First-principles data

At the DFT (LDA) level, monoclinic indium zirconium fluoride InZrF5 (Cm) shows a computed E_g of 3.30 eV.

According to GAM, monoclinic tungsten tin sulfide W4SnS10 (Cm) (remark: doubtful: the gap is so narrow that the bands may be crossed or inverted) has a computed E_g of 0.04 eV.

At the HISS level, the (110) surface of monoclinic ZrO2 (P21/c) (3.6 Å film) shows a computed E_g of 6.20 eV. Experiment gives bulk ZrO2 (P21/c) a band gap of 5.5 eV.

According to DFT (LDA), a (100) film of Tl2HSBr (about 12 Å thick (on the ordered crystal's own axes), with Cs for the outermost Tl) has a computed E_g of 1.89 eV.

At the rVV10 level, an ultrathin sheet of tetragonal copper chromium sulfide Cu2CrS4 (P-42m) (1 monolayer) shows a computed E_g of 0.31 eV.

At the DFT-HSE06 level, a (100)-oriented surface of tetragonal strontium platinum palladium phosphide Sr2Pt2Pd2P3 (I-4m2) (6.3 Å thick) shows a computed E_g of 0.00 eV.

According to HSE12s, a (100)-oriented surface of monoclinic Co2Pt2Ni3 intermetallic (C2/m) (4.0 Å thick) has a computed E_g of 0.00 eV.

According to DFT-HSE06, a (11-20)-oriented surface of trigonal Pd7Ag2 intermetallic (P-31m) (9.6 Å thick) has a computed E_g of 0.00 eV.

At the DFT-HSE06 level, triclinic barium bismuth oxide BaBiO3 (P-1) shows a computed E_g of 0.65 eV.

According to DFT-HSE06, the (10-10) surface of Pd6SnSb2 (P-62m) (12.9 Å film) has a computed E_g of 0.00 eV.

At the DFT-HSE06 level, tetragonal beryllium cadmium selenide BeCd4Se5 (I-4) shows a computed E_g of 1.95 eV.

At the DFT-HSE06 level, the (010) surface of CoPS (P21/c) (5.3 Å film) shows a computed E_g of 1.14 eV. Experiment gives bulk CoPS (pyrite-type derivative, tetragonal) a band gap of 0.4 eV (298 K).